compound	space group	case	functional	remark	result	experiment
Na2InGaSe4	I-4	-	PET-OMAD-S (machine-learned potential)	without LO-TO splitting	top zone-centre optical mode 246 cm-1	-
Mg-Ca compound Mg₃Ca	Pm3̄m	at the lattice parameters of Mg₃Y	DFT (PBEsol)	doubtful	average vF 7.049 10⁵ m/s	-
Si	Ia3̄	uniaxial [111] strain of +1.2%	DFT (LDA)	-	average volume per atom 18.0 Å³ per atom	unstrained Si (Ia-3): volume 18.26 Å³/atom (diffraction)
Mg2SSe	P-4m2	-	DFT (LDA)	-	total-energy difference E − E_R3̄m 64.68 meV atom⁻¹	-
PbGe₅SiC	Pmm2	-	hybrid DFT (HSE06)	-	computed band gap Eg 0.00 eV	-
stannite-type CuMn₂InSe₄	-	(001)-plane biaxial strain: -2.25%	TASK	-	net magnetic moment μ 0.00 Bohr magnetons per atom	-
TiIrCoAl	F-43m	-	DFT (PBEsol)	-	θD^el 431.4 K	-
Sc-Ir-Ga compound ScIrGa₂	Cmcm	-	DFT (PBEsol)	-	density of states within about 0.2 eV of the Fermi energy 0.595 states/eV per atom	-
InCl (indium chloride)	Cmcm	(001)-plane biaxial strain: +0.75%	DFT (PBEsol)	doubtful	static dielectric constant ε0 45.7	-
Mg-Zr compound Mg₃Zr	P4/mmm	-	r2SCAN-L	-	computed band gap Eg 0.00 eV	-
Ac₃LuO₄Se₂	Cm	-	DFT (PBEsol)	-	formation energy per atom -3.03 eV per atom	-
Pt-Cd compound Pt₂Cd₃	P3̄m1	-	DFT (PBEsol)	-	average volume per atom 19.4 Å³ per atom	-
LaIr2Al2	I4/mmm	on the lattice of LaIr2Ga2	hybrid DFT (HSE06)	-	computed band gap Eg 0.00 eV	-
PbZn₃Se₂Te₂	Amm2	-	PET-OMAD-S (machine-learned potential)	-	formation energy per atom -0.41 eV per atom	-
KNaIn2Br4	P2/m	-	DFT (r2SCAN)	-	a 7.856 angstrom; unit-cell edge length b 4.528 angstrom; unit cell dimension c 8.085 angstrom; volumetric mass density 3.728 g/cm³; nearest-neighbor distance averaged over all atoms 3.166 angstrom; β angle of the conventional unit cell 108.8 degrees	-
BeCuAuSiSe₄	I4̄	-	r2SCANh	-	computed band gap Eg 1.32 eV	-
V-Pd-Ag compound VPd₂Ag	P4/mmm	-	DFT (r2SCAN)	-	formation energy per atom -0.18 eV per atom	-
Ta-Nb-Ru-Ir compound TaNbRu₄Ir₂	I4/mmm	-	SevenNet-0 (machine-learned potential)	-	elastic modulus C44 55.63 GPa; VRH Poisson's ratio 0.414; longitudinal sound speed in the polycrystalline material 4.929 km/s; S-wave velocity of the polycrystalline material 1.892 km/s; θD^el 259.1 K	-
CsPbBr₃ (cesium lead bromide)	Cmcm	(010)-plane biaxial strain: +1.2%	DFT (PBEsol)	-	lowest zone-center optical phonon frequency (negative if imaginary) 24.30 cm-1; orientationally averaged electronic relative permittivity εr,∞ 4.300; orientationally averaged refractive index in the long-wavelength limit 2.074	-
In₂TeS₄	C2/m	-	r2SCAN+D3(BJ)	-	average volume per atom 26.0 Å³ per atom	-
Li₃Hg₂In₃Te₈ (lithium mercury indium telluride)	P4̄	-	DFT (PBEsol)	-	lowest zone-center optical phonon frequency (negative if imaginary) 21.10 cm-1	-
AlGa3CO4	Cc	-	DFT (r2SCAN)	-	static dielectric constant ε0 6.9	-
Ag₂LaInSi (silver lanthanum indium silicide)	I4mm	-	DFT (r2SCAN)	-	room-temperature resistivity 19.6 uOhm cm	-
Zn₃V₂O₈ (zinc vanadium oxide)	P1̄	10 GPa	DFT (r2SCAN)	-	average volume per atom 10.5 Å³ per atom	-
NaRhSe₂ (sodium rhodium selenide)	R3m	-	DFT (PBEsol)	-	average volume per atom 22.1 Å³ per atom	-
ordered Ba₀.₅Sr₀.₅Cu	P4/mmm	-	DFT (r2SCAN)	-	computed band gap Eg 0.00 eV	-
ordered Mo₀.₅W₁.₅Ta	P3̄m1	-	EAM (force field)	without LO-TO splitting	top zone-centre optical mode 226 cm-1	-
Ca3Hg2Ga	P4/mmm	on the lattice of Ca3Ag2Ga	DFT (r2SCAN)	-	density of states within about 0.2 eV of the Fermi energy 0.458 states/eV per atom	-
anatase-type ZrO₂	I4₁/amd	-	hybrid DFT (HSE06)	-	average volume per atom 14.2 Å³ per atom	ZrO2 (P21/c): volume 11.88 Å³/atom (diffraction)
Sc-Ga-Al compound ScGaAl	P4/nmm	-	DFT (r2SCAN)	-	phonon-limited in-plane resistivity ρab at 300 K 20.63 uOhm cm; ρc (phonon-limited, 300 K) 36.14 uOhm cm; dimensionless electron–phonon coupling λel-ph 0.354; electron mean free path (EMFP) at 300 K 5.692 nm	-
WNiGa	P-62m	-	DFT (PBEsol)	-	K0 232 GPa	-
Ga₂AlNAs₂	Cm	-	DFT (PBEsol)	-	θD^el 398.7 K	-